First-principles data

TaOI2Cl in #12, (101) surface plane
functional: r2SCAN+rVV10
surface energy σ: 0.16 J/m²

CdCu3SbS5 in #6
functional: r2SCAN+rVV10
ΔHf: -0.35 eV/atom

CrF3 in I4/mcm
functional: r2SCAN+U
mean atomic volume: 13.1 Å^3/atom

SnFeMn2Ti2 in #164
functional: r2SCAN
largest atom-resolved magnetic moment: 3.14 μ_B
saturation magnetization: 0.73 T
absolute DOS spin polarization at EF: 48 %
energy advantage of parallel spin alignment over the best alternative arrangement: 107 meV per magnetic atom

RhCu2O2F in #63
functional: r2SCAN
ΔHf: -0.81 eV/atom

SrWBS5 in P1
functional: r2SCAN
calculated Eg^dir: 1.49 eV

MgScZrN3 in Imm2, (105) surface
functional: r2SCAN
surface energy σ: 1.53 J/m²

NbIn2O5 in #8
functional: r2SCAN
crystallographic density Dx: 6.10 g/cc
signed distance to the hull of all other phases (positive above): 51 meV per atom
cohesion energy: 5.40 eV/atom

Ti3P-type Nb3Si in P42/n
functional: linear response in PBEsol
electron-phonon coupling constant: 0.40

NbBi2O5 in #2
functional: r2SCAN+rVV10
ΔHf: -2.02 eV/atom

Co3Ta in #51
functional: r2SCAN
mean atomic volume: 12.7 Å^3/atom
experimental value: Co3Ta (Pm-3m): volume = 12.36 Å³/atom (diffraction)

SrZn2O7Te2 in #155
functional: r2SCAN
ΔHf: -1.61 eV/atom

V4SnTl3O16 in #25
functional: r2SCAN
remark: the magnetic order is undecided
largest atom-resolved magnetic moment: 0.33 μ_B
saturation magnetization: 0.04 T
absolute DOS spin polarization at EF: 62 %
energy advantage of parallel spin alignment over the best alternative arrangement: 4 meV per magnetic atom

VCrBaOS2 in #74
functional: r2SCAN
largest atom-resolved magnetic moment: 2.84 μ_B
saturation magnetization: 0.00 T
absolute DOS spin polarization at EF: 0.00 %
energy advantage of parallel spin alignment over the best alternative arrangement: -287.5 meV per magnetic atom

SnZnAg2S3 in #40
functional: r2SCAN+rVV10
total magnetic moment per atom: 0.00 μ_B/atom

antiperovskite rubidium auride oxide
functional: r2SCAN
shear modulus μ: 10.4 GPa
modulus of elasticity in tension: 26.2 GPa